HgTiNSb (space group P3m1), at 6 GPa
functional: DFT-PBE
volume: 21.3 Å³/atom

magnesium nickel phosphide Mg2Ni3P (space group R-3m, rhombohedral), +1.5% uniaxial deformation along [0001]
functional: DFT-PBEsol
volume: 12.6 Å³/atom

alpha-CaF2
functional: rev-vdW-DF2
volume: 13.7 Å³/atom
experiment: volume 13.59 Å³/atom (diffraction)

plattnerite (PbO2), -1% uniaxial deformation along [001]
functional: DFT-PBE
volume: 14.8 Å³/atom
experiment: unstrained PbO2 (P42/mnm): volume 13.88 Å³/atom (diffraction)

H2HgSnO4 (space group Pmc2_1, orthorhombic), (001) in-plane biaxial strain of +2%
functional: DFT (r2SCAN)
volume: 11.3 Å³/atom

GeCr2O4 (space group I2_12_12_1, orthorhombic)
functional: PBE+U
volume: 12.3 Å³/atom

Sn3SSeTe (space group P3m1, trigonal)
functional: WC
volume: 26.7 Å³/atom

Ge2Sn (space group Imm2, orthorhombic)
functional: DFT (LDA)
volume: 25.4 Å³/atom

K2TaNbO6 (space group P4/mmm)
functional: DFT-PBE
volume: 13.0 Å³/atom

GeC5Si2 (space group Cm, monoclinic)
functional: GFN1-xTB (tight binding)
volume: 9.9 Å³/atom

ordered Cs0.25Rb0.75H (space group Pm-3m, cubic), -0.75% uniaxial deformation along [110]
functional: DFT-PBEsol
volume: 27.3 Å³/atom

TiMoN2 (space group C2/m), +0.8% biaxial strain in the (100) plane
functional: DFT-PBEsol
volume: 9.7 Å³/atom